DFT results

[rVV10] NbSe₂ (No. 166): formation energy = -0.77 eV atom⁻¹
[TASK] AsGa₂In₂P₂Sb (No. 5), periodic 3/3 multilayer: electron effective mass m* = 0.09 m_e
[PET-OMAD-S (machine-learned potential)] chalcopyrite As₂SnZn: volume per atom = 25.1 Å³ per atom [experiment: volume 25.04 Å³/atom (diffraction)]
[HSE] As₂Mg₂PSbSn₂ (No. 1), periodic 1/1 multilayer: electron effective mass m* = 0.11 m_e